Simulation summary

- B2 ruthenium aluminide: DFT-PBE (remark: without LO-TO splitting) highest zone-center phonon frequency 309 cm-1
- argutite (germanium dioxide), biaxial ε_∥ = -3.6%, (001) plane: CHGNet 0.3.0 (machine-learned potential) (remark: without LO-TO splitting) highest zone-center phonon frequency 793 cm-1; vs experiment: unstrained GeO2 (rutile-type, P42/mnm): highest zone-centre phonon 873 cm⁻¹ (300 K, micro-Raman spectroscopy)